First-principles data

HISS predicts that the (10-10) surface of Zr6AlAs2 in P-62m (6.3 Å film) (remark: doubtful: it includes the strain energy of another functional's geometry) has a surface energy of 1.84 J/m2.

DFT (r2SCAN) predicts that orthorhombic strontium molybdate(VI) in No. 63 has a volume of 16.6 Å³/atom. In the lab, SrMoO4 (I41/a) shows a volume of 14.64 Å³/atom (298 K, diffraction).

BEEF-vdW predicts that the (100) facet of monoclinic PtIn5 in No. 11 (film 4.2 angstroms in thickness) has a calculated band gap of 0.00 eV.

DFT (r2SCAN) gives the (11-20) facet of rhombohedral Hf2GaC in No. 166 (film 8.1 angstroms in thickness) a surface energy of 2.52 J/m2.

DFT (PBEsol) gives a neutral Se-on-vanadium antisite defect (Se_V) (site 2 of 3) in monoclinic V5Se8 in No. 12 (26-atom simulation cell, Se-rich chemical potentials) (remark: doubtful) a formation energy of 1.51 eV.

DFT (PBEsol) gives the neutral As vacancy (V_As) in tetragonal cadmium tin diarsenide in No. 115 (32-atom simulation cell, with respect to the elemental phases) (remark: doubtful) a formation energy of 1.32 eV.

rMS-RPBEl predicts that tetragonal SrAuCuSi2 in No. 119 has a density of states within about 0.4 eV of the Fermi level of 0.314 states/eV per atom.

PET-OMAD-S (machine-learned potential) predicts that the (001) facet of monoclinic AuSn4Sb in No. 15 (film 11.8 angstroms in thickness) has a surface energy of 0.38 J/m2.

DFT (PBEsol) predicts that a Si-for-In substitution (Si_In) in hexagonal Mg4In3 in No. 176 (8.33% Si substitution) has a density of states within about 0.4 eV of the Fermi level of 0.421 states/eV per atom.

BEEF-vdW gives the (110) facet of monoclinic CaZnTeO5 in No. 15 (film 10.1 angstroms in thickness) an ionization potential of 6.35 eV.

DFT (r2SCAN) predicts that the (0001) facet of rhombohedral Sc4Pd2Ag in No. 166 (film 7.4 angstroms in thickness) has a density of states within about 0.2 eV of the Fermi level of 0.725 states/eV per atom.

DFT (r2SCAN) gives the (11-20) facet of hexagonal Ba2Au2SnAs in No. 187 (film 9.2 angstroms in thickness) a surface energy of 0.68 J/m2.

DFT (r2SCAN) gives Ag7In2Sn in Cm a volume of 18.9 Å³/atom.

DFT (PBEsol) predicts that La8Al2Sb2Se3S in C2/m has a volume of 29.5 Å³/atom.

DFT (PBEsol) predicts that a neutral Al-on-Ni antisite (site 2 of 3) in Sr2Ni4AlGe3 in P-4m2 (30-atom cell, from the pure elements) has a formation energy of 0.04 eV.

DFT (r2SCAN) predicts that a Pb-for-As substitution (Pb_As) (5-fold site) in tetragonal LaIrPdAs2 in No. 129 (substituted fraction x = 1/16) has a lattice constant a of 4.447 Å, a lattice constant c of 9.876 Å, a mean distance from the doped site to its 5 nearest neighbours of 2.785 Å and a change in volume per atom of 1.485 %.

hybrid DFT (HSE06) gives the neutral Cu self-interstitial (Cu_i) in orthorhombic Sc3Cu2Ga9 in No. 71 (42-atom simulation cell, with respect to the elemental phases) (remark: doubtful: it includes the strain energy of another functional's geometry) a formation energy of 1.37 eV.

MACE-MPA-0 (machine-learned potential) gives tetragonal Ba2Sc2Sb2P in No. 139 a formation energy of -1.10 eV/atom.

HISS predicts that the (100) facet of orthorhombic Rb3AuSn4 in No. 59 (film 17.7 angstroms in thickness) has an ionization potential of 3.38 eV.

DFT (PBEsol) gives Au substituting for Si in Fe5Si3 in P63/mcm (1 in 12) a density of states within about 0.4 eV of the Fermi level of 0.886 states/eV per atom, a spin polarisation near the Fermi level of -41.13 %, a net spin moment of the cell of 32.98 μB and a largest spin moment on one atom of 2.448 μB.

hybrid DFT (HSE06) gives the (110) facet of tetragonal Fe5Pt2Pd2Ni in No. 99 (film 7.5 angstroms in thickness) a density of states within about 0.2 eV of the Fermi level of 0.312 states/eV per atom, a spin polarisation near the Fermi level of -24.10 % and a largest spin moment on one atom of 3.527 μB.

PET-OMat-S (machine-learned potential) predicts that a Mo-for-vanadium substitution (Mo_V) in orthorhombic vanadium(II) selenide in No. 63 (substituted fraction x = 1/16) (remark: doubtful) has a substitution energy of 1.39 eV.

DFT (r2SCAN) gives the (001) surface of Tl2HgGeTe4 in I-42m (10.5 Å film) a mean distance to the nearest neighbour of 2.861 Å, a distance between the film's outermost nuclei of 9.760 Å and a shortest distance between two atoms of 2.535 Å.

DFT (r2SCAN) gives InGa4Sb5 in Imm2 a volume of 30.0 Å³/atom.